DFT results

DFT (r2SCAN) predicts that Na4HgP2 (R-3m, No. 166) has a density ρ of 3.239 g/cm3, an average nearest-neighbor distance of 2.687 Å, a cell parameter a of 4.966 Å, a lattice parameter c of 25.52 Å and a mean first-shell distance ⟨R⟩ for the Na site of 3.191 Å. Experimentally, it has a = 5.008, c = 25.447 Å (diffraction).
PBEsol+SOC predicts that PuPt2Si2 (P4/nmm, No. 129) ((001)-plane biaxial strain: +1.5%) (remark: not the ground state) has a total magnetic moment per atom of 0.96 Bohr magnetons per atom.
GW (G₀W₀@r2SCAN) gives Na2H4GaO4Cl (P4/nmm, No. 129) a calculated direct band gap of 7.332 eV.
DFT-PBEsol predicts that SrCaTi4O10 (P1, No. 1) (-3% biaxial strain parallel to (100), zero out-of-plane strain) has an average electron effective mass of 1.13 m_0.
DFT-PBEsol predicts that Ti5Co2 (C2/c) (-1% uniaxial strain along [010]) (remark: doubtful: the average over energy may be far from the value at the Fermi level itself, and can even change the other way) has a DOS within ~0.4 eV of EF of 1.074 states/eV per atom.
DFT-PBEsol predicts that CsAgBr2 (P4/nmm, No. 129) has an average volume per atom of 34.2 Å3/atom. Measurements on CsAgBr2 (Cmcm) find a volume of 33.86 Å³/atom (diffraction).
rev-vdW-DF2 gives SrBi2S4 (R-3m, No. 166) (cell parameters taken from CaBi2S4) an elastic stiffness constant C33 of 64.19 GPa, an elastic stiffness constant C44 of 35.34 GPa and a Poisson's ratio (Voigt–Reuss–Hill average) of 0.271.
DFT (r2SCAN) gives IrF4 (Fdd2) (+0.5% biaxial strain in the (100) plane) a total magnetic moment per atom of 0.20 Bohr magnetons per atom.
DFT (r2SCAN) predicts that orthorhombic LaInO3 has an average electron effective mass of 0.47 m_0.
HISS gives C6H4ClNO2 (P-1, No. 2) an average electron effective mass of 1.50 m_0.
DFT-PBEsol gives alpha-La2WO6 ((001)-plane biaxial strain: -2.25%) a static dielectric constant of 21.2.
SevenNet-l3i5 (machine-learned potential) predicts that ordered Rh3Al2.5Ga1.5 (Pm, No. 6) has an average volume per atom of 15.1 Å3/atom.